Computed values

Crystal & Space group & System & expt. & Theory & Remark & Result \\
\hline
Hf2 Te6 Ti1 & No. 164 & (0001)-plane biaxial strain: +1% & - & r2SCAN-L & - & D(E) averaged from about 0.2 eV below to about 0.2 eV above E$_F$ 0.293 states/eV per atom \\
Au2 Ba1 Sn2 & No. 11 & - & - & LDA & doubtful & D(E) averaged from about 0.2 eV below to about 0.2 eV above E$_F$ 0.495 states/eV per atom \\
ThCr2Si2-type LaCo$_2$P$_2$ & - & at 4 gigapascals & LaCo2P2 (tetragonal, I4/mmm) at ambient pressure: ordered moment = 0.4 μB (for Co) & MN15-L & - & D(E) averaged from about 0.2 eV below to about 0.2 eV above E$_F$ 0.449 states/eV per atom; spin polarisation near the Fermi level 8.05 %; largest on-site spin moment 1.004 Bohr magnetons \\
Al3 B1 N2 P2 & No. 156 & - & - & HISS & - & D(E) averaged from about 0.2 eV below to about 0.2 eV above E$_F$ 0.067 states/eV per atom \\
Hf2PdSi2 & Immm & - & - & r²SCAN & - & D(E) averaged from about 0.2 eV below to about 0.2 eV above E$_F$ 0.492 states/eV per atom \\
In1 Pd7 & No. 139 & +3% uniaxial deformation along [100], cell otherwise fixed & - & v2-sregTM & - & D(E) averaged from about 0.2 eV below to about 0.2 eV above E$_F$ 1.274 states/eV per atom \\
Cu1 Sn4 & No. 68 & +2% uniaxial deformation along [010], cell otherwise fixed & - & r²SCAN & - & D(E) averaged from about 0.2 eV below to about 0.2 eV above E$_F$ 0.417 states/eV per atom; uniaxial stress (tension positive) 1.482 GPa \\
Al3 In2 Rh1 Y3 & No. 189 & - & - & r²SCAN & doubtful & D(E) averaged from about 0.2 eV below to about 0.2 eV above E$_F$ 0.361 states/eV per atom \\